Simulation summary

AgHfVO₅ (No. 15) / GGA-PBEsol / lowest optical phonon at the zone centre (negative if imaginary): -43.53 cm⁻¹ / mean electronic relative permittivity: 4.978 / long-wavelength refractive index (mean over directions): 2.231
Co₄HfZrSi₄ (No. 65) / HSE / volume: 13.0 Å³/atom
Mg₂Pd₃As (No. 166) / GGA-PBEsol / lowest optical phonon at the zone centre (negative if imaginary): -52.70 cm⁻¹
CaF₂ (No. 136) / sX-LDA / computed smallest direct gap: 8.925 eV [measured: CaF2 (Fm-3m): smallest direct gap = 12.1 eV (far-UV reflectance)]
MnCo (No. 221), (110) biaxial strain, ε = +3.6% / r²SCAN / computed band gap: 0.00 eV
LiMnO₂ (No. 13) / GGA-PBEsol / lattice constant a: 2.767 Å / lattice constant b: 5.683 Å / lattice constant c: 5.336 Å / density: 4.345 g/cm³ / mean distance to the nearest neighbour: 1.930 Å / β of the conventional cell: 121.2 ° [measured: LiMnO2 (orthorhombic, Pmmn): density = 4.2 g/cm³]
BaAgSn (No. 194) / optB86b-vdW / volume: 31.8 Å³/atom
NaSnAs (P3m1) / MS2 / computed smallest direct gap: 1.154 eV [measured: NaSnAs (P63mc): smallest direct gap = 0.76 eV (powder, diffuse reflectance)]